Calculated properties

Formula	Space group	System	Method	Remark	Result	experimental value
Cd3ZnS4	P-4m2	-	r²SCAN	-	formation enthalpy -0.9 eV/atom	-
Cd4HgSeTe4	I-4	-	PBEsol	-	softest optical mode frequency at q = 0 (negative if unstable) 32.82 cm-1	-
monoclinic GaTaSe₄	P2/c	-	PBEsol	-	G_VRH 20.56 GPa; Young's modulus E in the Hill approximation 51.53 GPa; VRH Poisson's ratio 0.253; vL (polycrystal) 3.078 km s⁻¹; S-wave velocity of the polycrystalline material 1.769 km s⁻¹; elastic Debye temperature θD 203.2 K	-
trigonal Sn₃Ge₄C	P3m1	under uniaxial strain of +2% in the [0001] direction	r²SCAN	-	unit-cell parameter a 4.036 Å; c-axis lattice parameter 13.80 Å; density ρ 5.619 g/cm^3; average distance from each atom to its closest neighbor 2.396 Å; minimum first-shell distance around C 2.027 Å; largest C–ligand distance in the first coordination shell 2.027 Å	-
CdI2-type hafnium disulfide	-	-	HSE06+D3(BJ)	-	calculated E_gap 1.8 eV	band gap 2.01 eV (CdI2-type layered hexagonal, single crystal, 300 K, optical absorption)
triclinic Li₂ScTlS₂Se₂	P1	-2.25% [010] uniaxial strain, lateral dimensions fixed	r²SCAN	-	softest optical mode frequency at q = 0 (negative if unstable) 61.64 cm-1	-
rhombohedral AuCd	R3̄m	at the lattice parameters of AuAg	SCAN+rVV10	-	D(E) averaged from about 0.2 eV below to about 0.2 eV above EF 0.266 states/eV per atom; ⟨vF⟩ 12.67 10⁵ m/s	-
hexagonal ScZn₃	P6₃/mmc	-	r²SCAN	-	density ρ 6.229 g/cm^3; average distance from each atom to its closest neighbor 2.718 Å; unit-cell parameter a 5.856 Å; c-axis lattice parameter 4.328 Å; mean bond length between the Sc site and its 12 nearest neighbours 2.867 Å	-
orthorhombic Cu₂HgZrSe₂Te₂	Fmm2	-	WC	-	calculated lowest direct bandgap 0.245 eV	-
TaRu5Si4	P4/mmm	-	r²SCAN+SOC	doubtful: it includes the strain energy of another functional's geometry	formation enthalpy -0.6 eV/atom	-
tetragonal Zn₂GeSiN₄	I4̄	-	PET-MAD-S 1.6 (machine-learned potential)	without LO-TO splitting	maximum zone-center phonon frequency (no LO-TO splitting) 820 cm-1	-
Sc2InAl2N5	C2/m	-	PBEsol	-	S-wave velocity of the polycrystalline material 5.158 km s⁻¹; elastic Debye temperature θD 780.0 K	-
SnGe3S8	P-4	on the lattice of SnGe3Se8	r²SCAN50	-	calculated E_gap 5.9 eV	-
monoclinic aluminum vanadate	C2/m	-	HSE06	-	formation enthalpy -2.7 eV/atom	-
triclinic AgMnInTe₃	P1	-	r²SCAN+rVV10	-	me* 0.16 m_0	-
rhombohedral AgAl₄	R3̄m	-	r²SCAN	-	(ρλ)_c 8.692 10⁻¹⁶ Ω m²	-